When KLaAl8(010) (space group No. 12) (8.9 Å film) is calculated with DFT (PBE), the density of states within about 0.2 eV of the Fermi energy is 0.436 states/eV per atom.
We ran DFT (PBE) on ordered InP0.5As0.5 (space group No. 8) and found that its average distance from In to its 4 nearest neighbors is 2.624 Å.
When ordered Ga0.5Al1.5O3 (space group No. 6) is calculated with DFT (PBEsol), the unit-cell parameter a is 5.294 Å, the lattice parameter b is 3.056 Å, the c-axis lattice parameter is 6.102 Å, the D_calc is 4.333 g/cm3, the avg. NN distance rNN is 1.879 Å and the β (conventional cell) is 106.8 degrees.
When FeYAsS(100) (space group No. 129) (4.4 Å film) is calculated with SevenNet-l3i5 (machine-learned potential), the surface energy γ is 0.0 J/m^2.
When Ir2PdNiGe4 (space group No. 6) is calculated with DFT-LDA, the density of states within about 0.4 eV of the Fermi energy is 0.289 states/eV per atom.
We ran r2SCAN meta-GGA on ZrTiSi2O8 (space group No. 1) (remark: doubtful: it includes the strain energy of another functional's geometry) and found that its formation energy per atom is -3.2 eV per atom.
We ran PET-OMAD-S (machine-learned potential) on the (110) surface of IrCuAl2 (space group P4/mmm) (4.2 Å film) and found that its surface energy γ is 1.6 J/m^2.
When monoclinic KO3Cl(010) (space group No. 11) (11.2 Å film) is calculated with HSE06@PBE, the theoretical smallest direct gap is 6.973 eV. Measurements on bulk KO3Cl (P21/m) find a band gap of 8.0 eV (reflection and photoemission yield spectra).
We ran TPSS on Hf3ZrV2Re6 (space group P3m1) and found that its density of states within about 0.4 eV of the Fermi energy is 0.756 states/eV per atom.
We ran PET-OMAD-S (machine-learned potential) on HfWO4 (space group No. 65) and found that its lowest zone-center optical phonon frequency (negative if imaginary) is -43.13 cm^-1.
When Ti3Ta2NbC6 (space group No. 12) is calculated with PET-OMat-S (machine-learned potential), the G_VRH is 179.1 GPa, the Young's modulus (Voigt–Reuss–Hill average) is 440.6 GPa, the VRH Poisson's ratio is 0.230, the longitudinal sound speed in the polycrystalline material is 7.697 km s⁻¹, the speed of sound (shear waves, polycrystal) is 4.560 km s⁻¹ and the Debye temperature from elastic constants is 680.9 K.
We ran PET-OMat-S (machine-learned potential) on cubic Laves phase MgCu2 and found that its V/N is 14 Å³ per atom. Experiment gives MgCu2 (Fd-3m) a volume of 14.42 Å³/atom (diffraction).
We ran DFT-LDA on ordered Ga0.5Al0.5P(11-20) (space group No. 156) (3.8 Å film) and found that its ionization energy is 6.0 eV.
When MnNiSe2 (space group No. 160) is calculated with SevenNet-l3i5 (machine-learned potential) (remark: doubtful: it includes the strain energy of another functional's geometry), the formation energy per atom is -0.2 eV per atom.
When a neutral vacancy on the chlorine sublattice in zirconium trichloride (space group No. 193) (24-atom cell, Zr-rich) is calculated with PBE+D3(BJ), the E_form is 1.9 eV.
When Mg2ZnO3(10-10) (space group No. 164) (5.1 Å film) is calculated with WC, the ionization energy is 5.7 eV.
We ran revPBE on CoPdSi2(001) (space group No. 4) (13.8 Å film) (remark: doubtful: it includes the strain energy of another functional's geometry) and found that its surface energy γ is 1.1 J/m^2.
We ran DFT (PBE) on a neutral vacancy on the gallium sublattice in a sheet of ordered In0.5Ga0.5Se (32-atom cell) and found that its out-of-plane distance between the outermost atoms is 5.244 Å, its mean outward NN displacement Δr around the defect is -0.612 Å and its maximum host-atom displacement is 1.207 Å.
When a gallium-on-tin substitution in ordered Sn0.5Si0.5O2 (space group No. 4) (1 in 4) is calculated with vdW-DF-cx, the total magnetic moment per cell is 1 μB and the maximum atom-resolved spin moment is 0.468 μB.
When NaLaHfZrO6 (space group No. 82) is calculated with MACE-MPA-0 (machine-learned potential), the formation energy per atom is -3.4 eV per atom.
When TiW7 (space group Cmmm) is calculated with DFT-LDA, the density of states within about 0.4 eV of the Fermi energy is 0.583 states/eV per atom.
When the (10-10) surface of CuAl3 (space group P-3m1) (4.8 Å film) is calculated with PBE+D3(BJ) (remark: doubtful: it includes the strain energy of another functional's geometry), the surface energy γ is 1.1 J/m^2.
When a sheet of ZnSn3O4 (space group No. 107) (2 layers) is calculated with PBE+D3(BJ), the cleavage energy Ecl is 0.5 J/m^2.
We ran DFT (PBEsol) on PtSeTe(11-20) (space group No. 156) (9.8 Å film) and found that its work function Φ is 4.8 eV.